PtZr$_3$S$_6$Se$_2$ (R-3m), -0.8% uniaxial strain parallel to [0001] by r²SCAN -> volume 23 Å³/atom
UB12 (Fm-3m) by r²SCAN+D3(BJ) -> calculated band gap 0.0 eV; vs experiment: band gap 0 eV (a metal, no gap)
BaPtCdGa2 (I-4m2), -1.5% uniaxial strain along [110] by r²SCAN -> lattice constant a 4.579 Å, lattice constant c 10.98 Å, density 8.427 g/cm³, mean distance to the nearest neighbour 2.817 Å, shortest distance from Ba to its first shell of neighbours 3.507 Å, longest distance from Ba to its first shell of neighbours 3.575 Å
LiZn$_2$SbSe$_4$ (I-42m) by GGA-PBEsol -> volume 25 Å³/atom
Fe3Ir (P4/mmm), +2.4% biaxial strain in the (001) plane by WC -> density of states within about 0.2 eV of the Fermi level 0.821 states/eV per atom, mean Fermi velocity 3.033 10⁵ m/s, spin polarisation near the Fermi level -5.33 %, largest spin moment on one atom 2.720 μB
NbP$_2$ (C2/m), +3% biaxial strain parallel to (001) by HSE -> energy relative to the unstrained cell 28.35 meV/atom, mean in-plane stress, positive in tension 8.753 GPa
RhCu2Br6 (R-3, No. 148), lattice parameters set to Cu2RhCl6 values by rVV10 -> density of states within about 0.2 eV of the Fermi level 0.806 states/eV per atom, spin polarisation near the Fermi level -62.61 %, shear modulus (Hill average) 14.10 GPa, Young's modulus (Hill average) 39.34 GPa, elastic constant C11 97.15 GPa, elastic constant C12 60.35 GPa
Mn$_2$Ru$_3$Pt$_2$Ni$_3$ (P4/mmm) by PET-OMat-S (machine-learned potential) -> volume 13 Å³/atom
Y$_4$Sb$_3$S (Pmm2) by GGA-PBEsol -> energy of formation -1.3 eV/atom
Ge$_4$RuP$_4$ (P1), ε = -2.25% along [100], all other strain components zero by MS2 -> mean electron mass 0.26 m_e
C$_5$H$_5$NO$_3$S (P2$_1$/c), under 2 GPa by rVV10 -> calculated smallest direct gap 2.684 eV
NbNi2Si (Fm-3m) by PBEsol+DMFT -> largest lasting moment of a d shell in the paramagnet 0.110 μB, largest instantaneous moment of a d shell 1.702 μB, mass enhancement of the quasiparticles 1.178
CrB-type NbB, +1% uniaxial strain parallel to [100] by GGA-PBEsol -> calculated band gap 0.0 eV; vs experiment: unstrained NbB (Cmcm): band gap 0 eV (a metal, no gap)
ZnInPSe (R3m) by r²SCAN -> energy of formation -0.6 eV/atom
ZnSbAs (P3m1), -3% biaxial strain parallel to (0001) by r²SCAN -> lattice constant a 3.759 Å, lattice constant c 5.120 Å, density 6.944 g/cm³, mean distance to the nearest neighbour 2.679 Å, shortest distance from Sb to its first shell of neighbours 2.804 Å, longest distance from Sb to its first shell of neighbours 2.873 Å
Mg$_5$Pd$_4$Fe (P4/mmm) by MACE-MPA-0 (machine-learned potential) (remark: doubtful: it relaxed to a cell whose proportions differ from the given one's by over 8%) -> volume 16 Å³/atom
Sr2PtAuIn12 (I4/mmm) by HSE03 -> density of states within about 0.4 eV of the Fermi level 0.290 states/eV per atom
Fe6C3N2 (R-3m) by HSE -> density of states within about 0.4 eV of the Fermi level 0.259 states/eV per atom
CaLuSeS (P4mm) by HISS -> calculated band gap 0.0 eV
C10H12Br2CuN4O2 (P-1), at 2 GPa by PET-OMat-S+D3(BJ) (machine-learned potential) -> lowest optical phonon at the zone centre (negative if imaginary) 48.65 cm⁻¹
Fe2Ni12InGa (I4/mmm) by r²SCAN (remark: doubtful: it includes the strain energy of another functional's geometry) -> energy of formation -0.1 eV/atom
Mg$_5$Zr$_3$ (I4/mmm) by LAK -> density of states within about 0.2 eV of the Fermi level 0.929 states/eV per atom
Ti3Fe4Ga (P4/mmm), +1.5% biaxial strain in the (001) plane by r²SCAN -> volume 13 Å³/atom
Ge6Se5Te (C2/m) by BEEF-vdW -> volume 25 Å³/atom
BaMn$_2$As$_2$O (P4/mmm), parallel spins by r²SCAN -> net moment 1.3 μB/atom
Mg$_2$CdZnO$_4$ (P3m1), -1.2% biaxial strain parallel to (0001) by GW (G0W0 from r²SCAN) -> calculated band gap 2.3 eV
RuPt2AgCu4 (R-3m) by PBEsol+DMFT -> largest lasting moment of a d shell in the paramagnet 0.779 μB, largest instantaneous moment of a d shell 1.667 μB, mass enhancement of the quasiparticles 1.399
MgCuSb (P63/mmc) by WC (remark: doubtful: it includes the strain energy of another functional's geometry) -> energy of formation -0.1 eV/atom
TiFe$_4$Ir (F-43m), parallel spins by HSE -> largest spin moment on one atom 2.930 μB
C6H18B3Cl6N3Ge3 (R3c) by r²SCAN+D3(BJ) -> elastic constant C33 14.20 GPa, elastic constant C44 4.27 GPa, Poisson's ratio (Hill average) 0.277
A15 Mo$_3$Sn (Pm-3n) by r²SCAN+SOC -> density of states within about 0.2 eV of the Fermi level 0.556 states/eV per atom
MnFe$_3$ (P-6m2) by PET-OMat-S (machine-learned potential) -> volume 10 Å³/atom